Calculated properties

SrPt5 in P6/mmm, under biaxial strain of +2.4% in the (10-10) plane, other dimensions fixed by DFT-HSE06 (remark: without LO-TO splitting) => ω_max(Γ) 193 cm^-1
wolframite indium tantalate in P2/c by DFT-PBEsol (remark: without LO-TO splitting) => ω_max(Γ) 801 cm^-1; vs measured: highest zone-centre phonon = 829 cm⁻¹ (powder, Raman scattering)